Computed values

SrLuCuTe3 [Cmcm] was studied in HSE06, where its net moment equals 0.00 μB per atom.

Experimentally, BiO2 (P21/m) has a volume of 23.80 Å³/atom (298 K, diffraction). dibismuth tetroxide [I4_1/a] was studied in r2SCAN+D4, where its volume equals 14.1 Å³ per atom.